{"compound": "bcc Ta", "system": "+1% uniaxial strain along [001]", "method": "DFT-LDA", "V/N [Å³ per atom]": 17.2, "lab value": "unstrained Ta (Im-3m): volume = 18.01 Å³/atom (diffraction)"}
{"compound": "ScBiSb₂Se₂Te₄", "space_group": "Pm", "method": "M06-SX", "calculated band gap [eV]": 1.15}